Calculated properties

HSE06+D3 run on C7H5NO5 (P-1), (001) in-plane biaxial strain of +1.5%, no out-of-plane cell relaxation finished: calculated band gap Eg = 3.69 eV
r²SCAN run on lead carbide (Pb2C) (Fm-3m) finished: ρ_calc = 10.05 g/cc, average nearest-neighbour interatomic distance = 2.839 Å, length of lattice vector a = 6.557 Å, average distance from the Pb site to its 4 nearest neighbors = 2.839 Å
r²SCAN run on Pd-Al compound Pd3Al5 (Pmmm), using the Ag3Al5 cell parameters finished: calculated band gap Eg = 0.00 eV
LDA run on ordered W0.5Mo0.5Se2 (P-6m2), P-6m2-ordered, unlike-pair fraction 0% finished: calculated band gap Eg = 0.99 eV; vs observed: W0.5Mo0.5Se2 (monolayer, P63/mmc): optical gap = 1.65 eV (monolayer, 12 K, photoluminescence)
PBEsol run on Heusler TiCo2Sn finished: length of lattice vector a = 6.004 Å, ρ_calc = 8.731 g/cc, average nearest-neighbour interatomic distance = 2.600 Å, shortest Ti–neighbor distance in the first coordination shell = 2.600 Å, longest center-to-vertex distance in the Ti coordination polyhedron = 2.600 Å; vs observed: a = 6.07 Å (L2_1), density = 8.49 g/cm³ (AlCu2Mn type, X-ray density)
HSE06 run on Ge2Sn2TeSSe2 (Cm), at 1 GPa finished: calculated direct gap Eg,dir = 0.830 eV
PBEsol run on Sc2PAs (R-3m) finished: C33 = 157.2 GPa, C44 = 78.62 GPa, Poisson's ratio from the Hill-averaged bulk and shear moduli = 0.244, vL (polycrystal) = 6.462 km/s, polycrystalline shear wave velocity = 3.758 km/s, Debye temperature (elastic) = 465.4 K
PBEsol run on Zr-Cr compound Zr8Cr (I4/mmm) finished: C33 = 143.6 GPa, C44 = 30.25 GPa, Poisson's ratio from the Hill-averaged bulk and shear moduli = 0.372, vL (polycrystal) = 4.347 km/s, polycrystalline shear wave velocity = 1.960 km/s, Debye temperature (elastic) = 239.4 K
BEEF-vdW run on Li6PO5I (F-43m) finished: calculated band gap Eg = 5.33 eV
HSE06 run on Cr2OSBr2 (Pmmn), at 0.5 GPa finished: calculated band gap Eg = 2.18 eV
PET-OMat-S (machine-learned potential) run on MgCo2AsP (Cm) finished: mean atomic volume = 14.2 Å³/atom
OFR2 run on Hf-Mn compound Hf4Mn (I4/m), using the Ta4Mn cell parameters finished: average DOS within approximately ±0.2 eV of the Fermi level = 0.888 states/eV per atom
LDA run on CuTaNbSb3 (I212121) finished: calculated band gap Eg = 0.00 eV
r²SCAN run on lithium potassium fluoride (LiK2F6) (P-62m) finished: mean atomic volume = 13.8 Å³/atom
PBEsol run on Hf4FeCu3 (P4/mmm) finished: average DOS within approximately ±0.2 eV of the Fermi level = 1.026 states/eV per atom, near-EF spin polarization = 5.86 %, Hill shear modulus = 41.69 GPa, E_VRH = 114.3 GPa, C11 = 187.5 GPa, C12 = 123.5 GPa
TASK run on Sr2NI (R-3m) finished: average electron effective mass = 0.53 mₑ